Computed values

| Compound | Space group | Case | Theory | Cell volume per atom [A^3/atom] | experiment |
|---|---|---|---|---|---|
| Si4CSn3 | Cm | at 1.5 GPa | r²SCAN | 21.4 | - |
| Ir2CuAl4 | R-3m | +1% biaxial strain in the (0001) plane | r²SCAN | 14.8 | - |
| nitronium nitrate (N2O5) | P63/mmc | at 0.5 GPa | rev-vdW-DF2 | 11.4 | N2O5 (P63/mmc) at ambient pressure: volume = 11.89 Å³/atom (diffraction) |
| TiWS₂Se₂ | P-6m2 | - | rev-vdW-DF2 | 19.7 | - |
| CdS (cadmium sulfide) | R3m | - | GGA-PBEsol | 24.7 | CdS (F-43m): volume = 24.81 Å³/atom (diffraction) |
| Zn₃Be₂S₅ | R3m | - | r²SCAN | 17.5 | - |
| ZrB₁₂ (zirconium dodecaboride) | Fm-3m | - | r²SCAN | 7.8 | volume = 7.82 Å³/atom (293 K, diffraction) |
| AuPtCu₇ | Imm2 | +0.8% (100) biaxial strain | EAM (force field) | 12.6 | - |
| Zn₃FeY₄ | P4/mmm | - | r²SCAN | 22.3 | - |
| MnS₂ (manganese disulfide) | P6₃mc | -2.4% (0001) biaxial strain | r²SCAN+rVV10 | 17.8 | unstrained MnS2 (Pa-3): volume = 18.76 Å³/atom (diffraction) |
| SnPb₄Se₂Te₃ | I4mm | - | r²SCAN+rVV10 | 31.7 | - |
| wurtzite cadmium selenide | - | uniaxial strain ε = -2.4% along [1-100] | OFR2 | 28.1 | unstrained CdSe (P63mc): volume = 28.05 Å³/atom (diffraction) |
| Ni₂Pd₅Fe₂Si | P4/mmm | - | OFR2 | 13.1 | - |
| Cu₅Ta | C2/m | - | r²SCAN+rVV10 | 12.5 | - |
| MnCo2Al | Fm-3m | -1.5% biaxial strain in the (001) plane | PET-OMat-S (machine-learned potential) | 11.3 | - |
| ordered Mg₀.₅Cd₀.₂₅Zn₀.₂₅S | P3m1 | P3m1 site ordering, fraction of unlike pairs = 40% | GGA-PBEsol | 22.2 | - |
| B11 AuTi | - | uniaxial strain ε = -1.6% along [001] | SCAN | 16.4 | unstrained AuTi (Pm-3m): volume = 17.23 Å³/atom (diffraction) |
| NiCu4Al2 | R-3m | +2.4% uniaxial strain along [11-20] | r²SCAN+rVV10 | 12.2 | - |
| SnAl₂O₅ | Pnnm | - | r²SCAN | 12.5 | - |
| C₄H₉NO₄Se | Pc | at 1.5 GPa | PET-MAD-S 1.6+D3(BJ) (machine-learned potential) | 8.9 | - |
| Ni₂Pd₃Fe₃ | Pmmm | - | EAM (force field) | 12.9 | - |
| Ti2SiMoC4 | P3m1 | -2% biaxial strain in the (0001) plane | MACE-MPA-0 (machine-learned potential) | 12.1 | - |
| Ga₂BiAg₃Se₆ | I-4 | - | GGA-PBEsol | 26.3 | - |
| GeMg₄O₅ | I4/mmm | at 15 GPa | MACE-MPA-0 (machine-learned potential) | 9.8 | - |